Benchmark for Rh2LiSi2 (P4/mbm)

Lattice constant c: calculated: r2SCAN 2.738 Å | expt.: 2.746 Å (X-ray diffraction)
Lattice constant a: calculated: r2SCAN 6.989 Å | expt.: 6.981 Å (X-ray diffraction)